Simulation summary

Q: What does GGA-PBEsol give for FeCsF6 (R-3)?
A: The elastic stiffness constant C33 is 34.20 GPa, the elastic stiffness constant C44 is 2.97 GPa, the largest local magnetic moment (spin contribution) is 2.302 μB, the Poisson's ratio ν_H in the Hill approximation is 0.301, the polycrystalline longitudinal elastic wave velocity v_l is 2.399 km/s and the v_t (polycrystal) is 1.279 km/s.

Task: estimate the HISS result for AlCu4Sc5 (P4/mmm) (+1.5% [100] uniaxial strain).
Answer: theoretical electronic band gap 0.00 eV

Task: estimate the LDA result for CdSb2 (P-3m1).
Answer: bulk modulus B_0 57 GPa

Task: estimate the GGA-PBEsol result for Ru4Ti3Mg (R-3m).
Answer: density of electronic states g(E) within roughly 0.2 eV on either side of the Fermi level 0.664 states/eV per atom

Task: estimate the BLYP result for Sc2Ba2S5 (Ima2) (using the Ba2Lu2S5 cell parameters).
Answer: conduction-band effective mass 0.50 m₀

Q: What does GGA-PBEsol give for SnIn2Au6Sb (Pmm2)?
A: The theoretical electronic band gap is 0.00 eV.

Q: What does HSE give for Pd5Ti2Zr (I4/mmm) (remark: doubtful: it includes the strain energy of another functional's geometry)?
A: The heat of formation is -0.78 eV atom⁻¹.

Q: What does EAM (force field) give for Al3CoTa2 (R-3m) (remark: doubtful: it relaxed to a cell whose proportions differ from the given one's by over 8%)?
A: The elastic stiffness constant C44 is 34.60 GPa, the Poisson's ratio ν_H in the Hill approximation is 0.368, the polycrystalline longitudinal elastic wave velocity v_l is 4.489 km/s, the v_t (polycrystal) is 2.050 km/s and the Debye temperature from elastic constants is 273.1 K.

Task: estimate the optB88-vdW result for C10H10CuN2S8 (P-1).
Answer: cell volume per atom 12.9 A^3/atom

Q: What does LDA give for Mn2Au3 (I4/mmm) (+2% biaxial strain in the (001) plane)?
A: The magnetic moment per atom is 1.56 μ_B/atom.

Task: estimate the r²SCAN+D3(BJ) result for C6H15N3O7 (P2_1) (remark: doubtful: two programs disagree under rVV10).
Answer: unit-cell edge length a 7.596 angstrom
Experimentally, it has a = 7.851, b = 5.441, c = 12.806 Å (X-ray diffraction, on the paper's own axes).

Task: estimate the WC result for rock-salt RbF (Fm-3m) (+1% [001] uniaxial strain).
Answer: conduction-band effective mass 0.47 m₀